Computed values

| compound | symmetry | system | lab value | method | remark | result |
|---|---|---|---|---|---|---|
| ordered Ba0.5Sr0.5Au2 | - | (100) film, ~7 Å thick ({11-20} of the parent hexagonal lattice) | - | DFT (r2SCAN) | - | work function φ 3.17 eV |
| Cu4Au3Rh (100) surface | C2/m, No. 12 | thickness t = 8.0 Å | - | DFT (r2SCAN) | - | theoretical E_gap 0.00 eV |
| VMo3 | Fm-3m | - | - | DFT (PBEsol) | - | average DOS within approximately ±0.4 eV of the Fermi level 0.548 states/eV per atom |
| ordered ZnSe0.375Te0.625 | Cm, No. 8 | - | - | DFT (PBEsol) | - | bulk modulus K 54 GPa |
| Al3AuSc2 | R-3m, No. 166 | - | - | DFT (r2SCAN) | - | average DOS within approximately ±0.4 eV of the Fermi level 0.651 states/eV per atom |
| Ru2Ir | P-3m1 | (10-10) surface, 7.0 Å film | - | DFT (PBEsol) | - | surface formation energy 3.22 J/m2 |
| Al3Co | P-1, No. 2 | neutral V_Al (site 5 of 7), periodic cell with 32 atoms | - | DFT-LDA | - | average DOS within approximately ±0.4 eV of the Fermi level 0.380 states/eV per atom |
| SnI2O6F2 | P21, No. 4 | sheet, 2 layers thick | - | HISS | doubtful | electron affinity χ 2.98 eV |
| ZrSHBr | R3m | - | - | rVV10 | - | lowest Γ-point phonon frequency excluding acoustic modes (imaginary reported as negative) 129.6 cm^-1 |
| Cu2SiS3 | Cmc21, No. 36 | - | Cu2SiS3 (Cc): band gap 2.56 eV (powder) | DFT-LDA | - | theoretical E_gap 1.44 eV |
| PdNbGe | P-62m, No. 189 | neutral Ge_Pd, periodic cell with 27 atoms | - | hybrid DFT (HSE06) | - | average DOS within approximately ±0.4 eV of the Fermi level 0.456 states/eV per atom |
| ZrIr6Al5 | Cmmm | - | - | MACE-MPA-0 (machine-learned potential) | - | lowest Γ-point phonon frequency excluding acoustic modes (imaginary reported as negative) 74.13 cm^-1 |
| NiPt3Ti4Ge4 | P-4m2, No. 115 | B_Ge (4-fold site), 12.5% B doping | - | hybrid DFT (HSE06) | - | theoretical gap between the highest occupied and lowest unoccupied levels 0.000 eV |
| SnGeSiO6 | P312 | neutral O interstitial, 27-atom cell | - | hybrid DFT (HSE06) | - | theoretical largest Eg near the Fermi energy 3.590 eV; theoretical gap between the highest occupied and lowest unoccupied levels 3.590 eV |
| Hf4Zr3Ti | Pmn21 | (110) surface, 10.6 Å film | - | MVS | - | work function φ 3.54 eV |
| YSiO (11-20) surface | R-3m, No. 166 | thickness t = 9.4 Å | - | hybrid DFT (HSE06) | - | work function φ 3.50 eV |
| Sn2Ca (11-20) surface | R-3m, No. 166 | thickness t = 6.6 Å | - | DFT-LDA | doubtful: it includes the strain energy of another functional's geometry | surface formation energy 0.87 J/m2 |
| Sr4Cu4Sb3As | I4mm | - | - | DFT (PBEsol) | - | average volume per atom 23.9 Å³ per atom |
| YLa3Sb4 | Cmmm, No. 65 | neutral V_Sb (next to 5 La and 1 Y), 32-atom supercell, referenced to the pure elements | - | DFT (r2SCAN) | - | formation energy 3.49 eV |
| ZnCuHf (11-20) surface | P-6m2, No. 187 | thickness t = 12.8 Å | - | DFT (r2SCAN) | - | work function φ 4.52 eV |
| MnCd4S4Se (100) surface | I-4, No. 82 | thickness t = 18.3 Å | - | MACE-MPA-0 (machine-learned potential) | - | surface formation energy 0.64 J/m2 |
| RhLaSb2 | - | (100) film, film thickness ~13 Å, plane indexed on the ordered lattice, Lu replacing the outermost La atoms | - | hybrid DFT (HSE06) | - | average DOS within approximately ±0.2 eV of the Fermi level 0.522 states/eV per atom |
| Ge2N2O | Cmc21, No. 36 | - | - | hybrid DFT (HSE06) | - | theoretical largest Eg near the Fermi energy 4.449 eV; theoretical gap between the highest occupied and lowest unoccupied levels 4.449 eV |
| Mg2PdAu8 | C2/m | (001) surface, 18.6 Å film | - | EAM (force field) | - | surface formation energy 1.31 J/m2 |